## cleavage of CH2C(C)CH2* into CH2C(C)CH* and H* on Al/Cu-terminated η2-CuAl(001) (setting with b shortest and a longest)
harmonic transition-state theory on optB88-vdW//rev-vdW-DF2 results
remark: the same calculation in rev-vdW-DF2 missed its lab check on barriers
log10 of the forward rate constant in s⁻¹ (200 °C): -5.1
log10 of the forward rate constant in s⁻¹ (300 °C): -1.9
log10 of the forward rate constant in s⁻¹ (400 °C): 0.4
log10 of the backward rate constant in s⁻¹ (300 °C, per site at unit coverages): 6.3

## substrate-free HfO2 film with a thickness of 6 cation layers, cut parallel to the (010) plane of the polar Pca21 crystal, P ∥ c, 2 NH3(ads) per face, 26 Å² cell
r2SCAN+rVV10 results
remark: not checked against measurements
surface stress along the cell's 5.04 Å edge (positive if tensile): -1.82 N/m
surface stress perpendicular to the cell's 5.04 Å edge (positive if tensile): -0.41 N/m

## hydroxylated α-Al2O3(0001) with a bridging OH density of 15.3 nm⁻², band of the rock of CH2 bonded to C and Ru (mixed with the twist of CH2 bonded to C and Ru; the 2nd highest in wavenumber of 3 such; one mode per cell) at the reacting site after the step Ru(dmbd)(CO)3 → Ru(dmbd)(CO)2* + CO (dmbd = 2,3-dimethylbutadiene), cell area 1.4 nm²
r2SCAN+rVV10 results
remark: not checked against measurements; the product may have lower forms
infrared intensity (per cell, field normal to the surface): 0.0 km/mol

## non-crystalline In–Ga–Zn oxide with [In]:[Ga]:[Zn] = 2:3:1, O atom (bonded to 1 Ga and 3 Zn at 1.89 to 2.11 Å), melt-quench model no. 6, without defects
r2SCAN with semicore states results
remark: such values missed their lab check; a learned potential made the glass
quadrupole coupling C_Q of ¹⁷O: 2.67 MHz

## a Si dangling bond (backed by one Ge, one O and one Si) near the interface of HfO2/SiO2 on Si0.75Ge0.25(001) strained to Si, 0.6 Å into the Si0.75Ge0.25 from interface 1, the upper (001) face of Si0.75Ge0.25 against SiO2, total charge 0, reaction: Si• + H2O → Si-OH + H
HSE06 hybrid DFT results
remark: one path at one site in one model; the released atom ends up bonded, not free; an end point may not be fully relaxed; the path dips below its start; not checked against measurements
forward barrier: 0.44 eV

## antipolar orthorhombic (Pbca) HfO2 with Si on 6.25% of the cation sites and Sn on 6.25% of the cation sites, stress-free, one quasi-random Hf28Si2Sn2O64 cell
DFT (PBEsol) results
remark: not checked against measurements; the polar phase is strongly distorted
energy relative to the polar Pca21 phase: 19.8 meV per formula unit

## non-crystalline In–Ga–Zn oxide with [In]:[Ga]:[Zn] = 2:1:3, O atom (bonded to 2 In and 1 Zn; to 2 In and 2 Zn without the defect; 3.75 Å from the defect) at interstitial H (charge -1; as a hydroxyl; nearest metals Zn at 2.1 Å, Zn at 2.3 Å, Zn at 2.4 Å, In at 2.5 Å and In at 2.7 Å)
LAK on r2SCAN geometries results
remark: such values missed their lab check; a learned potential made the glass; the structure isn't a minimum in HSE06; metals trap two of the electrons, and in HSE06 such forms are almost never as stable as charge +1; includes a lasting rearrangement of the glass
quadrupole coupling C_Q of ¹⁷O: 4.36 MHz

## Nb1 Si2 [P6_222], C40-type, sheared along [01-10] on the (0001) plane, remaining stresses relaxed to zero
r2SCAN meta-GGA results
strain normal to the plane (at 1.4% shear strain): 0.0 %
strain normal to the plane (at 3.5% shear strain): 0.1 %
strain normal to the plane (at 7% shear strain): 0.2 %
strain normal to the plane (at 10.5% shear strain): 0.5 %
strain normal to the plane (at 14% shear strain): 1.0 %
strain normal to the plane (at 17.5% shear strain): 1.6 %

## indium gallium oxide (amorphous, 3 In per 1 Ga), O atom (bonded to 3 In; 1.94 Å from the defect) at interstitial H (charge +1; as a hydroxyl; nearest metals Ga at 2.5 Å, In at 2.6 Å, In at 2.9 Å, In at 3.0 Å and In at 3.1 Å)
r2SCAN meta-GGA results
remark: not checked against measurements; a learned potential made the glass; without the cell's charged background, about 0.2 eV higher per unit of positive charge; with the core hole its sign may differ
initial-state O 1s binding-energy shift (relative to its element's mean in the defect-free film): -0.14 eV
initial-state O 1s binding-energy shift (relative to the same atom without the defect): 0.31 eV

## perovskite SrTiO3 with 4 Na for Sr and 4 Ta for Ti in 8 formula units, one quasi-random cell, stress-free, space group P1, pseudocubic axes a ≤ b ≤ c
PBEsol on r2SCAN+rVV10 geometries results
remark: not checked against measurements
mean Born effective charge of Ti along a: 6.99 e
mean Born effective charge of Ti along b: 6.76 e
mean Born effective charge of Ti along c: 6.27 e
mean Born effective charge of Ta along a: 7.99 e
mean Born effective charge of Ta along b: 7.86 e
mean Born effective charge of Ta along c: 7.77 e

## cyclo[CH2CH2CH2CH2CH2] surface species on iridium (100)
detailed balance with unit sticking on rev-vdW-DF2 results
remark: this method missed its lab check on binding energies
log10 of the desorption rate constant in s⁻¹ (200 °C): 8.7
log10 of the desorption rate constant in s⁻¹ (300 °C): 10.0
log10 of the desorption rate constant in s⁻¹ (400 °C): 10.9

## Al3Sc [Pm-3m], L12 structure, under a constant hydrostatic pressure of 4 GPa
r2SCAN meta-GGA results
lattice constant a: 4.030 Å
lab value: Al3Sc (L12 ordered cubic, Pm-3m) at ambient pressure: a = 4.103 Å (300 K)

## indium gallium oxide (amorphous, 1 In per 5 Ga), O atom (neighbours Ga at 1.86 Å (which has 4 O), Ga at 1.93 Å (4 O), Ga at 1.94 Å (4 O); 2.1 Å from the defect) at an O vacancy (charge +2; the missing O was bonded to 3 Ga; nearest metals Ga at 2.0 Å, Ga at 2.2 Å, Ga at 2.3 Å, Ga at 3.2 Å and Ga at 3.9 Å), spectrum broadened by 1 eV, photon energies calibrated using the experimental ZnO peak
r2SCAN with half a core hole results
remark: not checked against measurements; a learned potential made the glass
peak cross-section of the O K-edge absorption (1st of 2 peaks): 1.08 Mb
peak cross-section of the O K-edge absorption (2nd of 2 peaks): 0.47 Mb

## SiH3CH3* → CH3* + SiH3* on silicon-terminated tetragonal MoSi2(112) with 8.1 preadsorbed Cl/nm², surface cell area 1.24 nm²
rev-vdW-DF2 results
remark: the layer has a lower arrangement that the search missed; the surface itself rearranges; the layer rearranges into a higher form than its reference, and a lower one may exist; may include a further rebuilding of the surface
C-Si distance in the transition state (breaking bond): 2.30 Å
magnitude of the transition state's imaginary frequency (rigid slab): 208 cm-1
net Bader charge on the adsorbate in the transition state: -0.04 e
zero-point correction to the forward barrier: -0.02 eV

## planar-constrained hexagonal h-ZnS with 41.7% of the cations replaced by Cd, fully relaxed, single Zn28Cd20S48 SQS
r2SCAN meta-GGA results
remark: the same calculation in HSE06 missed its lab check
theoretical band gap (counting any defect levels): 1.96 eV

## MgO [Fm-3m], Zr on Mg's site, charge +1, 1 unpaired electron
HSE06 (partly with r2SCAN force constants) + T-matrix results
remark: not checked against measurements; the defect's scattering is probably a little low; a charged defect's resonance can depend on the cell's size; leaves out scattering by the defect's spin or reorientation
lowest resonant phonon-scattering frequency (sharp or broad, from the scattering phase shifts): 5.2 THz

## N on Si's site near the interface of pseudomorphic Si0.75Ge0.25 on Si(001), 0.3 angstroms inside the Si0.75Ge0.25 from interface 1, at a site with 1 Ge and 3 Si bonds
TASK results
remark: one site in one model; shallow levels aren't counted
stable charge with the Fermi level at the VBM of Si0.75Ge0.25: 0.00 e
stable charge with the Fermi level at the CBM of Si0.75Ge0.25: -1 e

## Al1 N1, point defect Ni_Al, charge -2, spin 1/2, about Cs symmetry, nucleus: Al with 4 N at 1.83 to 1.91 Å, 3.1 Å from the atom with the most spin, mean of 2 alike
HSE06 hybrid DFT results
quadrupole coupling eQVzz/h of ²⁷Al: -5.50 MHz
field-gradient asymmetry η: 0.09
net spin on the atom (in its Voronoi cell): 0.003 electrons
net d spin on the atom (in its PAW sphere): 0.001 electrons

## elementary step *CH3CH2OH → *CH3CHOH + *H on Rh(111) in the presence of 1.9 adsorbed MeCp per nm², surface cell area 1.57 nm²
harmonic transition-state theory on rev-vdW-DF2 results
remark: this method missed its lab check on clean surfaces' barriers; any barrier to entering the layer is left out
log10 of the reaction probability per collision from the gas (300 °C, if the layer doesn't block it): -2.6

## a-InGaZnO4 (cooling rate 270 K/ps), O atom (neighbours Zn at 1.89 Å (which has 4 O), Zn at 1.94 Å (4 O), Zn at 2.08 Å (5 O), In at 2.11 Å (6 O)), quenched sample no. 7, free of defects, convolved with a 1 eV broadening function, energies calibrated on the observed peak of ZnO
r2SCAN with half a core hole results
remark: such values missed their lab check; a learned potential made the glass
onset of the O K-edge absorption (where the cross-section reaches 0.25 Mb): 532.04 eV
centroid of the O K-edge absorption (over 528 to 548 eV): 539.21 eV
peak energy of the O K-edge absorption (1st of 4 peaks): 534.0 eV
peak energy of the O K-edge absorption (2nd of 4 peaks): 535.9 eV
peak energy of the O K-edge absorption (3rd of 4 peaks): 539.6 eV
peak energy of the O K-edge absorption (4th of 4 peaks): 545.1 eV

## β-Ga2O3 [C2/m], Hf_Ga-Va_O pair, on the 6-fold O-coordinated Ga site (mean Ga–O 2.00 Å) and the 4-fold Ga-coordinated O site (mean O–Ga 2.01 Å), magnetic moment 1 μB in the +2 charge state and 0 μB in the +1 state, metastable configuration for charges +2 and +1
DD-r2SCAN results
remark: one charge is never the lowest (negative U); the pair isn't bound at some charges; such barriers missed their lab check, and real ones can be far lower
Marcus capture barrier (electron capture at charge +2): 0.26 eV

## alpha-quartz SiO2 [P3221], Hf on Si's site next to S on O's site, charge 0, atom: S with 1 Si at 2.05 Å and 1 Hf at 2.37 Å, part of the defect
r2SCAN meta-GGA results
Bader charge of S (ground state): -1.23 e

## monoclinic ZrO2, C_O-Ge_Zr pair, charge +2, at a 3-fold site of O, C1 symmetry, local vibrational mode: the highest of 2, mainly a stretch of O-C
r2SCAN meta-GGA results
remark: its lab check passed, but had no case like this
harmonic wavenumber: 1427 cm-1
harmonic wavenumber (¹³C in place of ¹²C at the defect's C): 1390 cm-1
harmonic wavenumber (¹⁸O in place of ¹⁶O at an O 1.27 Å from the defect's C): 1406 cm-1

## free-standing (001) slab of monoclinic (P21/c) Hf0.5Zr0.5O2 with 6 cation layers, Hf and Zr in alternate planes, 2×1 cell, bare, doped with 1 Ce for Hf per 53 Å² cell, dopants in the second cation layer at the face with the lower vacuum level before doping
one-shot HSE06 on r2SCAN+rVV10 orbitals and geometries results
remark: not checked against measurements
solution energy (taking up fluorite CeO2 and giving off monoclinic HfO2): 0.517 eV per Ce